Within r2SCAN meta-GGA, hexagonal NiPbCs2Br6 [P-6m2, no. 187] is found to have a volume of 36.5 Å³/atom.
cubic TlIrNa2 [Fm-3m, no. 225] was studied in r2SCAN meta-GGA, where its net magnetic moment equals 0.00 μB/atom.
Within HSE06 hybrid DFT, monoclinic Sr4SeS3 [C2/m, no. 12] is found to have a calculated band gap of 3.27 eV.
Within r²SCAN+rVV10, monoclinic MnKHS [Cc, no. 9] is found to have a largest atomic moment of 3.38 μB, a magnetisation of 0.00 T and a lead of parallel spins over the best other order of -164 meV per magnetic atom.
Within HSE06 hybrid DFT, cubic PdCsCl3 [Pm-3m, no. 221] is found to have a calculated band gap of 1.38 eV.
ThCoSi3 [I4mm] was studied in r2SCAN meta-GGA, where its volume equals 16.3 Å³/atom.
tetragonal BeY2C2 [I4/mmm, no. 139] was studied in r2SCAN meta-GGA, where its density equals 4.53 g/cm³, its energy above competing phases equals 0 meV/atom and its states at Fermi level equals 0.161 per eV per atom.
BiRhCl6 [R-3] was studied in r²SCAN+rVV10, where its density equals 4.60 g/cm³, its energy above competing phases equals 66 meV/atom and its cohesive energy equals 3.04 eV/atom.
FePa2O6 [P42/mnm] was studied in r²SCAN+U, where its formation energy equals -3.36 eV/atom.
Within r²SCAN+U, tetragonal Ti4O5 [I4/m, no. 87] is found to have a shear modulus of 100 GPa and a Young's modulus of 253 GPa.
orthorhombic SnTi3 was studied in DFT (PBE), where its formation energy equals -0.30 eV/atom.
Within HSE06 hybrid DFT, cubic NaCs2I [Fm-3m, no. 225] is found to have a calculated band gap of 1.07 eV.
Zr5Pb3 [P63/mcm] was studied in DFT (PBE), where its formation energy equals -0.26 eV/atom. When it is measured, the formation enthalpy is -404.8 kJ/mol, or -0.5244 eV/atom (high-temperature direct synthesis calorimetry).
Within r2SCAN meta-GGA, RbCl2 [I4/mmm] is found to have a net magnetic moment of 0.00 μB/atom.
Within r²SCAN+rVV10, CsRbCl2 [P4/mmm] is found to have a volume of 31.7 Å³/atom.
Within r2SCAN meta-GGA, monoclinic CoMn3Ba2As4 [C2/c, no. 15] is found to have a formation energy of -0.86 eV/atom.
orthorhombic BiSeBr [Pnma, no. 62] was studied in vdW-DF3-opt2, where its density equals 6.90 g/cm³ and its energy above competing phases equals -17 meV/atom. When it is measured, the density is 6.94 g/cm³ (298 K, X-ray).
orthorhombic NiCuAc2O5 [Cmmm, no. 65] was studied in r2SCAN meta-GGA, where its net magnetic moment equals 0.00 μB/atom.
Ti2Rh4GaSb [P4/mmm] was studied in r2SCAN meta-GGA, where its volume equals 14.8 Å³/atom.
Within DFT (PBEsol), tetragonal NbEuNaRbO5 [P4/nmm, no. 129] is found to have an energy to lift an f electron into the empty bands, in the Hubbard-I limit of 8.4 eV.
rhombohedral U2AsP [R-3m, no. 166] was studied in r2SCAN meta-GGA, where its density equals 9.98 g/cm³, its energy above competing phases equals 2 meV/atom, its cohesive energy equals 5.57 eV/atom and its states at Fermi level equals 0.56 per eV per atom.
Within r2SCAN meta-GGA, orthorhombic Fe2KF6 [Cmmm, no. 65] is found to have a net magnetic moment of 0.00 μB/atom.
LiAgO2 [I4122] was studied in HSE06 hybrid DFT, where its calculated least direct gap equals 2.47 eV.
Within DFT (PBE), tetragonal SrTiO3 [I4/mcm] is found to have a formation energy of -3.14 eV/atom. In the lab, SrTiO3 (Pm-3m) shows a formation enthalpy of -1672.4 kJ/mol, or -3.4666 eV/atom (298 K).
Within DFT (PBE), monoclinic MoGdO4 [P2/c, no. 13] is found to have a calculated band gap of 0.00 eV.
tetragonal SnNp2Ge2 [P4/mbm, no. 127] was studied in r2SCAN meta-GGA, where its largest atomic moment equals 3.74 μB, its magnetisation equals 0.00 T, its size of the spin polarisation at Fermi level equals 0.0 % and its lead of parallel spins over the best other order equals -50 meV per magnetic atom.
tetragonal Be2BaN2 [P4/mbm, no. 127] was studied in r²SCAN+rVV10, where its net magnetic moment equals 0.00 μB/atom.
K2Zr2S5 [C2/m] was studied in r²SCAN+rVV10, where its net magnetic moment equals 0.00 μB/atom.
orthorhombic HfLu2O4S [Cmcm, no. 63] was studied in r2SCAN meta-GGA, where its density equals 9.43 g/cm³, its energy above competing phases equals 99 meV/atom and its cohesive energy equals 7.15 eV/atom.
Within r2SCAN meta-GGA, trigonal In2MgS4 [P3m1, no. 156] is found to have a calculated least direct gap of 0.26 eV.
monoclinic Fe2O3 [C2/m, no. 12] was studied in HSE06+D3, where its formation energy equals -1.76 eV/atom. Measurements on Fe2O3 (R-3c) find a formation enthalpy of -1.71 eV/atom (dehydrated at 400 C).
Within r²SCAN+U, Li3Fe5O12 [R3] is found to have a formation energy of -1.46 eV/atom.